Calculated properties

## La2CH2 [I-4m2], at 6 GPa
DFT-r2SCAN results
calculated band-gap energy: 0.00 eV

## β′-MgAg, at 8 GPa
DFT-PBEsol results
mean density of states in a window of roughly ±0.2 eV centred on E_F: 0.269 states/eV per atom
average band velocity magnitude at E_F: 13.06 10⁵ m/s
melting point: 1501 K
measured: MgAg (Pm-3m) at ambient pressure: melting point 1094 K

## In2GaAl2P5 [R3m], +3.6% uniaxial strain along [1-100]
DFT-PBEsol results
remark: doubtful
low-frequency dielectric constant: 12.7

## h-BN, -1% biaxial strain in the (0001) plane
optB88-vdW results
calculated direct gap E_g,dir: 3.611 eV
measured: BN (hexagonal layered, P63/mmc): smallest direct gap 6.36 eV (film, 300 K, photocurrent excitation spectroscopy)

## NbMoN2 [P-3m1]
MACE-MPA-0 (machine-learned potential) results
bulk modulus B_0: 384 GPa

## PbTiO3 [Amm2], -2% biaxial strain in the (100) plane
MACE-MPA-0 (machine-learned potential) results
elastic strain energy: 4.240 meV atom⁻¹
mean in-plane normal stress in the tension-positive convention: -2.825 GPa

## AlB2-type HfB2 [P6/mmm]
MACE-MPA-0 (machine-learned potential) results
C44: 267.8 GPa
ν_H: 0.141
polycrystalline longitudinal elastic wave velocity v_l: 7.019 km/s
polycrystalline shear wave velocity: 4.537 km/s
elastic Debye temperature θ_D: 688.4 K
measured: Poisson's ratio 0.12 (polycrystal), Debye temperature 499 K (calorimetric, low temperature, acoustic modes only convention, low-temperature heat capacity)

## ordered In0.25Al0.75As [P-43m], +0.75% uniaxial strain along [001]
RPBE results
average electron effective mass: 0.09 m₀

## Mg6HgSn [P4/mmm]
DFT-PBEsol results
mean density of states in a window of roughly ±0.2 eV centred on E_F: 0.420 states/eV per atom

## ordered Ge0.125Si0.875 [P-43m]
MACE-MPA-0 (machine-learned potential) results
Voigt–Reuss–Hill shear modulus: 47.52 GPa
E_Hill: 119.8 GPa
C11: 124.5 GPa
C12: 63.13 GPa
C44: 63.74 GPa

## CoPd [P-6m2]
DFT-PBE results
mean density of states in a window of roughly ±0.2 eV centred on E_F: 1.070 states/eV per atom
average band velocity magnitude at E_F: 3.226 10⁵ m/s
spin polarization around the Fermi energy: -74.85 %
maximum local spin moment: 1.921 μB
measured: Co0.5Pd0.5 (alloy, Fm-3m): ordered moment 1.97 μB (for Co, magnetic diffuse neutron scattering)

## MgCu2-type SrPt2
DFT-PBEsol results
lowest ω_opt(Γ) (< 0 if imaginary): 84.45 cm⁻¹